Calculated properties

Task: estimate the LDA result for Mg₄Se₃S₅ [No. 1].
Answer: formation energy -0.88 eV/atom

Q: What does LDA give for YScInN3 [Imm2]?
A: The B0 is 194 GPa.

Q: What does PBE+D3(BJ) give for CdPTe3 [C2/m] (-1.5% uniaxial strain along [100])?
A: The average volume per atom is 29.7 A^3/atom.

Task: estimate the rev-vdW-DF2 result for Sn₃GeSe₄ [No. 6] (-0.5% biaxial strain parallel to (001)) (remark: doubtful).
Answer: effective mass of electrons 0.19 m₀

Q: What does GGA-PBEsol give for SrAl₂ZrO₆ (strontium aluminum zirconium oxide) [No. 155]?
A: The effective mass of electrons is 1.50 m₀.

Task: estimate the SevenNet-l3i5 (machine-learned potential) result for intermetallic CdMg₂Bi₂ [No. 164].
Answer: C11 28.36 GPa, C12 41.45 GPa, C13 29.90 GPa, C33 55.06 GPa and C44 -8.50 GPa

Q: What does GGA-PBEsol give for LiTiWO₅ (lithium titanium tungsten oxide) [No. 38] (+0.75% uniaxial strain parallel to [001])?
A: The average volume per atom is 11.6 A^3/atom.

Task: estimate the SevenNet-0 (machine-learned potential) result for half-Heusler BiCuMg [No. 216].
Answer: formation energy -0.12 eV/atom

Task: estimate the rigid-ion Morse (force field) result for perovskite barium tin oxide (+2.4% biaxial strain in (110), no Poisson relaxation).
Answer: wavenumber of the lowest-lying optical phonon at the Brillouin zone centre (negative if imaginary) 123.8 cm-1

Task: estimate the LAK result for RuGe (ruthenium germanide) [No. 216] (remark: doubtful: the gap is so narrow that the bands may be crossed or inverted).
Answer: calculated band gap 0.08 eV
Experiment gives RuGe (B20 cubic, P213) a band gap of 0.15 eV (ceramic, electrical resistivity).

Q: What does GGA-PBE give for TiPtSi (titanium platinum silicide) [No. 62] (in the ZrPtSi lattice) (remark: doubtful: differences from other cells or methods may come from unequal k-meshes, smearings or other settings)?
A: The wavenumber of the lowest-lying optical phonon at the Brillouin zone centre (negative if imaginary) is 56.39 cm-1.

Task: estimate the GGA-PBEsol result for 39R-SiC [R3m] (+2.25% uniaxial strain along [0001]).
Answer: effective mass of electrons 0.49 m₀
Experimentally, unstrained SiC (phase not stated) has an electron mass of 0.6 m_e.

Q: What does MACE-MPA-0 (machine-learned potential) give for CuZn₅O₆ (copper zinc oxide) [No. 156] (remark: without LO-TO splitting)?
A: The highest-frequency Γ mode without LO–TO splitting is 509 cm-1.

Q: What does PBE+U give for BaSr₃VO₆ (barium strontium vanadium oxide) [No. 167]?
A: The largest on-site spin moment is 0.980 μB.

Task: estimate the PBE+D3(BJ) result for Mo₄S₄SeTe₃ [No. 6].
Answer: average volume per atom 20.6 A^3/atom

Task: estimate the PET-OMat-S (machine-learned potential) result for Zn₄Te₂SSe [No. 5] (C2 ordered phase).
Answer: formation energy -0.58 eV/atom

Task: estimate the GGA-PBEsol result for Ba2CaAs2 [Cmc21].
Answer: lattice constant a 4.711 angstrom, b-axis lattice constant 17.82 angstrom, c lattice constant 8.253 angstrom, density 4.454 g/cm3, average nearest-neighbour interatomic distance 3.030 angstrom and minimum first-shell distance around Ca 2.862 angstrom

Task: estimate the SevenNet-l3i5 (machine-learned potential) result for La₂CoFeO₆ (lanthanum cobalt iron oxide) [No. 123].
Answer: wavenumber of the lowest-lying optical phonon at the Brillouin zone centre (negative if imaginary) -25.24 cm-1

Q: What does PBE+D3(BJ) give for CoNiO₄ (cobalt nickel oxide) [No. 166]?
A: The lattice constant a is 2.811 angstrom, the c lattice constant is 26.70 angstrom, the density is 4.951 g/cm3, the average nearest-neighbour interatomic distance is 1.875 angstrom, the minimum first-shell distance around Co is 1.872 angstrom and the maximum first-shell Co–neighbour separation r_max is 1.872 angstrom.

Task: estimate the GGA-PBEsol result for AlNa₂BC₂ [No. 187] (under 6 GPa pressure).
Answer: average volume per atom 11.6 A^3/atom

Q: What does MACE-MPA-0 (machine-learned potential) give for intermetallic Mo₆PtAl [No. 200] (+2.25% uniaxial strain parallel to [111])?
A: The ΔE vs. the undeformed cell is 4.623 meV/atom and the uniaxial stress (tension positive) is 4.237 GPa.

Q: What does GGA-PBEsol give for magnesium metavanadate [No. 12]?
A: The average volume per atom is 13.2 A^3/atom.
As measured, it has a volume of 11.28 Å³/atom (diffraction).

Q: What does GGA-PBEsol give for mercury(II) sulfate [No. 31]?
A: The density is 6.393 g/cm3, the average nearest-neighbour interatomic distance is 1.612 angstrom, the lattice constant a is 6.565 angstrom, the b-axis lattice constant is 4.820 angstrom, the c lattice constant is 4.870 angstrom and the average distance from the Hg site to its 6 nearest neighbors is 2.442 angstrom.
As measured, it has a density of 6.47 g/cm³ and a = 6.572, b = 4.778, c = 4.812 Å (diffraction, on the paper's own axes).

Task: estimate the GGA-PBEsol result for HgPb₃S₃Se [No. 6].
Answer: density 6.765 g/cm3, average nearest-neighbour interatomic distance 2.720 angstrom, lattice constant a 6.038 angstrom, b-axis lattice constant 4.569 angstrom, c lattice constant 8.874 angstrom and cell angle beta (conventional cell) 90.44 deg